{"formula": "CaMn2Sb2", "sg": "P-3m1", "case": "+3% biaxial strain in the (0001) plane", "xc": "r²SCAN", "remark": "not the ground state", "density of states within about 0.2 eV of the Fermi level [states/eV per atom]": 0.544, "spin polarisation near the Fermi level [%]": -13.11, "largest spin moment on one atom [μB]": 4.073, "observed": "CaMn2Sb2 (P-3m1): ordered moment = 3.38 μB (for Mn, by neutron diffraction, on a powder, where another study found 2.8 μB)"}